Simulation summary

* Ba$_3$Rh$_2$ (space group R$\bar{3}$): DFT (r2SCAN) cell volume per atom 32 A^3/atom
* Y2S3 (space group C2/m): r2SCAN+rVV10 cell volume per atom 26 A^3/atom [measured: Y2S3 (P21/m): volume 23.57 Å³/atom (293 K, diffraction)]
* Sr$_5$AgO$_6$ (space group C2/m): DFT (r2SCAN) cell volume per atom 17 A^3/atom
* Mg$_2$MnTi$_2$S$_6$ (space group C2/m): DFT (r2SCAN) cell volume per atom 18 A^3/atom
* AuGaSe$_2$ (space group Cc): r2SCAN+rVV10 cell volume per atom 24 A^3/atom
* Hf$_3$Au$_2$In$_3$ (space group P$\bar{6}$2m): DFT (r2SCAN) cell volume per atom 21 A^3/atom
* Ba$_2$AlRuO$_6$ (space group R$\bar{3}$m): DFT (r2SCAN) cell volume per atom 13 A^3/atom
* CsHgScTe$_3$ (space group Cmcm): r2SCAN+rVV10 cell volume per atom 35 A^3/atom
* C14H11N3S2 (space group P-1): r2SCAN+rVV10 cell volume per atom 10 A^3/atom
* Mo2Si (space group I4/mcm): DFT (r2SCAN) cell volume per atom 14 A^3/atom
* BaCoPuSe3 (space group Cmcm): r2SCAN+rVV10 cell volume per atom 26 A^3/atom
* CuAgAuZn$_3$ (space group P2$_1$/m): DFT (r2SCAN) cell volume per atom 15 A^3/atom
* CaNi$_2$SiP (space group I4mm): DFT (r2SCAN) cell volume per atom 15 A^3/atom
* In$_3$Ga$_2$Bi$_4$ (space group C2/m): r2SCAN+rVV10 cell volume per atom 28 A^3/atom
* Hf2FeB2 (space group P4/mbm): DFT (r2SCAN) cell volume per atom 12 A^3/atom
* LaRh$_2$Pt$_3$ (space group Cmmm): DFT (r2SCAN) cell volume per atom 18 A^3/atom
* C$_{10}$H$_{17}$N$_3$O$_6$ (space group P$\bar{1}$): r2SCAN+rVV10 cell volume per atom 9 A^3/atom
* Na$_2$BiSbSe$_4$ (space group I$\bar{4}$m2): r2SCAN+rVV10 cell volume per atom 25 A^3/atom
* Ba$_2$AgAl$_4$Si$_3$ (space group P$\bar{4}$m2): DFT (r2SCAN) cell volume per atom 22 A^3/atom
* CsTlHg2Cl6 (space group C2/c): r2SCAN+rVV10 cell volume per atom 31 A^3/atom
* Cs$_2$CuCdBr$_6$ (space group I4/mmm): r2SCAN+rVV10 cell volume per atom 31 A^3/atom
* La$_2$Ni$_3$AuSi$_4$ (space group P$\bar{4}$m2): DFT (r2SCAN) cell volume per atom 17 A^3/atom
* Ba$_2$CuAu$_2$ (space group C2/m): DFT (r2SCAN) cell volume per atom 30 A^3/atom
* rhodium triantimonide (space group Im$\bar{3}$): DFT (r2SCAN) cell volume per atom 25 A^3/atom [measured: volume 24.59 Å³/atom (diffraction)]